The (111) surface of La2Al3Si [Pmm2] was studied in RPA, on RPBE's structures, where its adsorption energy of CO in the random phase approximation equals -0.49 eV.

In the lab, Ag2CdGeS4 (Pna21) shows a band gap of 2.32 eV (UV/vis/NIR diffuse reflectance), a band gap of 2.32 eV (orthorhombic, Pna2_1) and a density of 4.827 g/cm³ (orthorhombic, Pna2_1, X-ray density). Within hybrid DFT (HSE06), Ag2CdGeS4 [Pna21] is found to have a computed lowest direct bandgap of 2.02 eV, a computed Eg^SOC of 2.01 eV, a mass density of 4.71 g/cm3 and an energy relative to competing phases of -16 meV per atom.

Within DFT (r2SCAN), NaGdO2 [R-3m] is found to have a K0 of 85 GPa.

Within DFT (r2SCAN), the (11-3) surface of ZrNi3Si2 [C2/m] (spin polarisation off) is found to have a workfunction of 4.6 eV.

Sr5ZnNb36O96 [C2] was studied in DFT (r2SCAN), where its atomic volume equals 13 Å³/atom.

When TiS2 (P-3m1) is measured, the optical gap is 0.7 eV (C6 (CdI2 type), 298 K, near-stoichiometric, slightly Ti-rich). 1T-TiS2 [P-3m1] was studied in GW (G0W0 from r2SCAN), where its computed band gap equals 0.7 eV.

Within a hydrogen-like model (on r2SCAN+rVV10's band mass), the Mg_i defect in La3Cu3Bi4 [I-43d] (remark: a hydrogen-like estimate) is found to have a deepest defect level measured from the nearest band edge of 0.02 eV.

Within hybrid DFT (HSE06), Sr3Ta4O12F2 [R-3m] is found to have a computed lowest direct bandgap of 5.26 eV.

perovskite YRuO3 was studied in DFT (r2SCAN), where its K0 equals 205 GPa.

Within HSE06 with independent particles, at 589 nm, Zr3GeO8 [I-42m] (wavelength: 589) is found to have a HSE06 refractive index at 589 nm (for photon energies below the direct gap) of 2.08 and a refractive-index anisotropy Δn at 589 nm from the HSE06 electronic structure (when below the direct energy gap) of 0.067.

Within r2SCAN+rVV10, the Ag_i defect in ordered Mg0.5Hg0.5Se0.5S0.5 [R3m] is found to have a ΔV_rel(Ag_i) of 21.0 Å3 and a change in total magnetic moment of the cell on adding one Ag atom of 0.00 μB.

MgAg7 [Fm-3m] was studied in DFT (r2SCAN), where its atomic volume equals 17 Å³/atom.

PbMn2F6 [Pnma] was studied in r2SCAN+U, where its shear modulus equals 24 GPa and its Young's modulus (Y) equals 64 GPa.

Within HSE06+D3, HgCdO2 [C2/m] is found to have a computed lowest direct bandgap of 2.09 eV, a computed Eg^SOC of 2.10 eV, a mass density of 9.49 g/cm3 and an energy relative to competing phases of -10 meV per atom.

The Va_Cd[0] defect in cadmium thiogallate (CdGa2S4) (Cd-rich limit) was studied in DFT (r2SCAN), where its E_form equals 4.1 eV.

The (110) surface of Y2Pd4Zn3 [Cmce] was studied in DFT (r2SCAN), where its surface energy σ equals 1.4 J/m2.

Within r2SCAN+rVV10, PdIn16Ge16Te47 [Cm] is found to have a net magnetization of 0.0 μB per atom.

BaInAlTe4 [P4/nbm] was studied in DFT (r2SCAN), where its mass density equals 4.90 g/cm3, its energy relative to competing phases equals 0 meV per atom and its cohesion energy equals 3.48 eV atom⁻¹.

Within HSE06+D3, Cu2HgSiTe2Se2 [C2] is found to have an atomic volume of 24 Å³/atom.

CePdSn [P-62m] was studied in DFT (r2SCAN) (remark: the magnetic order is undecided), where its net magnetization equals 0.0 μB per atom.

The (112) surface of HfCuSi2 [P4/nmm] was studied in r2SCAN+rVV10, where its surface energy σ equals 2.1 J/m2.

Within r2SCAN+rVV10, Ag3Ge5P6 [I-43m] is found to have a K0 of 77 GPa.

The (001) surface of Zr2Zn3Ga3 [Pmmm] was studied in RPA, on RPBE's structures, where its adsorption energy of CO in the random phase approximation equals -0.99 eV.

Y3PdGe3 [Imm2] was studied in DFT (r2SCAN), where its K0 equals 88 GPa.

Within DFT (r2SCAN), CaAl2Se2S2 [Fddd] is found to have a net magnetization of 0.0 μB per atom.

Within DFT (r2SCAN), Sc3SnN2 [P63/mmc] is found to have a contribution of {0001} to the surface area of the equilibrium crystal shape (ECS) of 6 %.

The (211) surface of MgCu2 [Fd-3m] was studied in DFT (r2SCAN), where its workfunction equals 4.0 eV.

Within r2SCAN+rVV10, Mg2NbN3 [C2/c] is found to have a shear modulus of 76 GPa and a Young's modulus (Y) of 196 GPa.

The (40-3) surface of PdRh2Nb4Te12 [C2/m] was studied in r2SCAN+rVV10, where its workfunction equals 5.0 eV.

Within DFT (LDA), Y2Ir3Si5 [Ibam] is found to have a shear modulus of 71 GPa and a Young's modulus (Y) of 189 GPa.

Within r2SCAN, against HSE06's band edges, the Ni_i defect in LuBiO4 [P4/nbm] is found to have a deepest defect level measured from the nearest band edge of 0.50 eV.

Within DFT (r2SCAN), the (111) surface of BiCu3Se4 [I-42m] is found to have a surface energy σ of 0.3 J/m2.